Calculated properties

## Cs3LuBr6 (No. 225), at 1.5 GPa
PBEsol results
theoretical band gap: 4.21 eV

## Cd7S5Se2 (No. 160), -1% uniaxial strain along [1-100]
PBEsol results
mean electron mass: 0.09 m_e

## LiPO2 (R-3m)
MS2 results
remark: doubtful: it includes the strain energy of another functional's geometry
energy of formation: -1.07 eV/atom

## CrVO4-type iron(III) phosphate, +2% biaxial strain in the (001) plane
PBE results
largest spin moment on one atom: 3.983 μB
energy relative to the unstrained cell: 6.014 meV/atom
mean in-plane stress, positive in tension: 4.504 GPa
expt.: FePO4 (Pnma): ordered moment = 4.15 μB (for Fe, at 2 K, by neutron diffraction, on a powder)

## NaAlSSe (No. 160), on the lattice of AgAlSSe
HSE06 results
theoretical band gap: 2.19 eV

## Mn5SbO12 (No. 12)
PBE+D3(BJ) results
shortest distance from O to its first shell of neighbours: 1.937 Å
longest distance from O to its first shell of neighbours: 2.025 Å

## W3Nb3Co7 (No. 160), on the lattice of W3Mo3Co7
PBEsol results
mean distance to the nearest neighbour: 2.455 Å
mean distance from the Nb site to its first shell of neighbours: 2.784 Å

## rock-salt thallous bromide (No. 225), on the lattice of TlI
AM05 results
hole mass (harmonic mean over directions): 0.516 m_e
expt.: unstrained TlBr (cubic, Pm-3m): hole mass = 0.7 m_e (polaron)

## CuAu-ordered Ga2SbAs (P-4m2), +1% biaxial strain in the (001) plane
PET-OMat-S (machine-learned potential) results
volume: 27.2 Å³/atom

## Y2Sc3AlN6 (No. 8)
MACE-MPA-0+D3(BJ) (machine-learned potential) results
shear modulus (Hill average): 119.5 GPa
Young's modulus (Hill average): 288.4 GPa
Poisson's ratio (Hill average): 0.206
longitudinal speed of sound in a polycrystal: 8.110 km/s
transverse speed of sound in a polycrystal: 4.934 km/s
elastic Debye temperature: 710.0 K

## GaN (gallium(III) nitride), +1.5% biaxial strain in the (0001) plane
PBE results
hole mass (harmonic mean over directions): 0.345 m_e
energy relative to the unstrained cell: 6.401 meV/atom
mean in-plane stress, positive in tension: 5.653 GPa
expt.: unstrained GaN (wurtzite, P63mc): hole mass = 0.8 m_e (approximate)

## ordered PbGe0.25Sn0.75 (No. 3)
r2SCAN results
density of states within about 0.2 eV of the Fermi level: 0.163 states/eV per atom